First-principles data

MgSiO3 (C222_1) | r2SCAN meta-GGA | atomic volume: 13 Å^3/atom [observed: MgSiO3 (Pbca): volume = 10.39 Å³/atom (diffraction)]
Ag3K3As2 (R-3m) | r²SCAN+rVV10 | atomic volume: 27 Å^3/atom [observed: volume = 27.64 Å³/atom (diffraction)]
AlLuO3 (R3c) | r2SCAN meta-GGA | atomic volume: 10 Å^3/atom
tetragonal BaNi2As2 (I4/mmm) | DFT (PBE) | atomic volume: 20 Å^3/atom
ThTeI2 (C2/m) | r²SCAN+D4 | atomic volume: 38 Å^3/atom
CdMgTe2 (R3m) | r2SCAN meta-GGA | atomic volume: 35 Å^3/atom
Cu2PbSiS4 (Pmn2_1) | r²SCAN+rVV10 | atomic volume: 20 Å^3/atom
SrBe3O4 (P-62c) | r²SCAN+rVV10 | atomic volume: 10 Å^3/atom [observed: volume = 10.21 Å³/atom (diffraction)]